Calculated properties

Calculations on PdY3Zn2 (P-3m1) with DFT-LDA yield a ΔE_f of -0.54 eV per atom.

With HSE, we obtain for AgRhVW (Pmmm) a bulk modulus B_0 of 242 GPa.

Calculations on AsBCa3O3 (P63/mmc) with r²SCAN yield a minimum optical phonon frequency ω_min at the Γ point (imaginary modes negative) of 81.96 cm^-1, an average high-frequency dielectric constant of 4.744, a mean long-wavelength refractive index of 2.178 and a n_e − n_o of -0.124.

With GGA-PBEsol, we obtain for CaZn7O8 (P3m1) (+1.5% biaxial strain in the (10-10) plane) (remark: doubtful) an average high-frequency dielectric constant of 4.874 and a mean long-wavelength refractive index of 2.208.

With r²SCAN, we obtain for ordered VGe0.5Si1.5 (Amm2) a λ_e-ph of 0.260 and an electronic MFP λ_e (T = 300 K) of 10.25 nm.

Calculations on MnPt2 (Immm) (at the lattice parameters of VPt2) with r²SCAN yield an average DOS within approximately ±0.2 eV of the Fermi level of 0.911 states/eV per atom, an average electron speed at the Fermi level of 3.916 10⁵ m/s, a spin polarization P close to the Fermi level of 31.69 % and a maximum spin magnetic moment on a single atom of 3.977 μB.

With LDA+U, we obtain for Sr3Fe2O5 (Immm) (at 2 GPa) a total magnetic moment per atom of 0.80 Bohr magnetons per atom.

With GGA-PBEsol, we obtain for BaMgSr2 (P4/mmm) (at the lattice parameters of BaSr2Zn) a room-temperature resistivity of 57.5 micro-ohm cm.

Calculations on CGe6Si (R3m) ([0001] axis strained uniaxially by -1%) with HSE yield an average DOS within approximately ±0.2 eV of the Fermi level of 0.055 states/eV per atom, an E_strain of 1.212 meV atom⁻¹ and a uniaxial stress (tension positive) of -1.972 GPa.

With GGA-PBEsol, we obtain for Ra4AsP3H4 (R3m) a minimum optical phonon frequency ω_min at the Γ point (imaginary modes negative) of 39.75 cm^-1.

With GFN1-xTB (tight binding), we obtain for rhombohedral BN (under biaxial strain of +1% in the (0001) plane) (remark: without LO-TO splitting) a maximum zone-center phonon frequency (no LO-TO splitting) of 1196 cm^-1. Measurements on unstrained BN (rhombohedral, ABC stacking, R3m) find a highest zone-centre phonon of 1366 cm⁻¹ (powder, Raman spectroscopy).

With r²SCAN, we obtain for PtSi3Sr (I4mm) an average DOS within approximately ±0.2 eV of the Fermi level of 0.292 states/eV per atom, an isotropic shear modulus μ (Hill approximation) of 57.51 GPa, an E_Hill of 146.2 GPa, an elastic tensor component C11 of 169.9 GPa, an elastic tensor component C12 of 64.83 GPa and an elastic tensor component C13 of 76.19 GPa.